Computed values

Cd<sub>3</sub>SeTe<sub>2</sub> (P-3m1, no. 164); r²SCAN+rVV10 (remark: doubtful: two programs disagree under rev-vdW-DF2); average volume per atom: 26.1 Å³/atom
CrPS<sub>2</sub> (C2/m, no. 12); r2SCAN; E<sub>f</sub>: -0.31 eV/atom
Ge<sub>3</sub>Cl<sub>4</sub>Br<sub>2</sub> (P-3m1, no. 164), in the unit cell of Sn<sub>3</sub>Cl<sub>4</sub>Br<sub>2</sub>; r²SCAN+rVV10; directional harmonic mean hole mass ⟨1/m<sub>h</sub>*⟩⁻¹: 1.704 m₀
RuCo<sub>2</sub>PtRh<sub>2</sub>Al<sub>6</sub> (Pmm2, no. 25); HSE06; E<sub>f</sub>: -0.96 eV/atom
Co<sub>3</sub>BSn (Pm-3m, no. 221), shear strain of +2.25% between the [001] and [110] directions; r2SCAN; mean density of states in a window of roughly ±0.2 eV centred on E<sub>F</sub>: 0.682 states/eV per atom; energy relative to the unstrained structure: 1.241 meV/atom; shear stress component: 1.570 GPa
BaCaBiBr (R-3m, no. 166), -4.5% strain along [1-100], no Poisson relaxation; r2SCAN; average nearest-neighbor distance: 3.176 Å; smallest first-neighbour distance of bismuth: 3.134 Å; distance from bismuth to the furthest atom in its first coordination sphere: 3.709 Å
V<sub>5</sub>Ga<sub>4</sub> (I4/mmm, no. 139), biaxially strained by +2.25% in the (001) plane; r2SCAN (remark: doubtful); energy relative to the unstrained structure: 7.330 meV/atom
SnPSe (Pnna), -1% biaxial strain in the (001) plane; HSE06; calculated minimum direct band gap: 2.222 eV
Si<sub>2</sub>H<sub>12</sub>B<sub>2</sub>N<sub>2</sub> (P2<sub>1</sub>/c, no. 14); rVV10 (remark: doubtful); directional harmonic mean hole mass ⟨1/m<sub>h</sub>*⟩⁻¹: 1.781 m₀
BaCaMg4Bi4 (Cmme); PET-MAD-S 1.6 (machine-learned potential); E<sub>f</sub>: -0.67 eV/atom
ZrTa<sub>2</sub>Al<sub>4</sub> (I4/mmm, no. 139); AM05; E<sub>f</sub>: -0.36 eV/atom
CaLaMg (I4mm, no. 107); SevenNet-l3i5 (machine-learned potential); average volume per atom: 34.6 Å³/atom
tin monosulfide (P-6m2, no. 187); LDA; calculated band gap E<sub>g</sub>: 0.00 eV [lab value: SnS (Pnma): band gap 1.06 eV (single crystal, XPS and inverse photoemission)]
SnTiCl<sub>6</sub> (Fm-3m, no. 225); optB86b-vdW (remark: doubtful); conduction-band effective mass: 3.19 m₀
YSc<sub>2</sub>Pd<sub>3</sub> (P4/mmm, no. 123), biaxially strained by +0.8% in the (001) plane; LAK; mean density of states in a window of roughly ±0.2 eV centred on E<sub>F</sub>: 0.589 states/eV per atom
Ni<sub>9</sub>AuBi<sub>2</sub> (P4/mmm, no. 123), in the unit cell of Ni<sub>9</sub>AuSn<sub>2</sub>; PBEsol; mean density of states in a window of roughly ±0.4 eV centred on E<sub>F</sub>: 1.156 states/eV per atom; spin polarization ratio near the Fermi energy: -9.02 %; largest on-site spin moment: 0.227 μB